Computed values

ZnHg3STe3 (space group #160), +1.2% biaxial strain in the (11-20) plane by SevenNet-0 (machine-learned potential) → volume 32.9 Å³ per atom
SnAuSb (space group #216) by PBEsol+D3 → volume 24.8 Å³ per atom
barium silicide (BaSi2) (space group #186) by optB88-vdW → volume 26.7 Å³ per atom; vs observed: BaSi2 (P-3m1): volume 25.20 Å³/atom (diffraction)
NbTl2RbSe4 (space group #121), at 2 GPa by r²SCAN → volume 30.3 Å³ per atom
CdCu2GeSSe3 (space group #8) by DFT-LDA → volume 21.7 Å³ per atom
InSc2YN4 (space group #111) by PET-MAD-S 1.6 (machine-learned potential) → volume 15.7 Å³ per atom
Pt2MgGa (space group P4/mmm) by GGA-PBEsol → volume 15.0 Å³ per atom
Ni10SiGe (space group #2) by SevenNet-l3i5 (machine-learned potential) → volume 11.0 Å³ per atom
TlCsBr2 (space group #166) by DFT-LDA → volume 37.7 Å³ per atom
CuTaGe2 (space group #129) by HSE → volume 15.1 Å³ per atom
β-Y2Si2O7 (space group C2/m), +0.75% biaxial strain in the (100) plane by GGA-PBEsol → volume 13.1 Å³ per atom; vs observed: unstrained Y2Si2O7 (C2/m): volume 12.92 Å³/atom (280 K, diffraction)
Hg3CdO4 (space group #6), -1% biaxial strain in the (010) plane by PET-MAD-S 1.6+D3(BJ) (machine-learned potential) → volume 15.0 Å³ per atom
Al2In2NSb3 (space group #156) by SCAN+rVV10 → volume 26.7 Å³ per atom
3R-tungsten(IV) sulfide (space group #160), -2.4% biaxial strain in the (0001) plane by GFN1-xTB (tight binding) (remark: doubtful: it relaxed to a cell whose proportions differ from the given one's by over 8%) → volume 16.3 Å³ per atom; vs observed: unstrained WS2 (R3m): volume 17.74 Å³/atom (diffraction)
Heusler Rh2LiSi by rev-vdW-DF2 → volume 12.1 Å³ per atom
anti-K2NiF4-type Bi2Ca4O by GGA-PBEsol → volume 25.8 Å³ per atom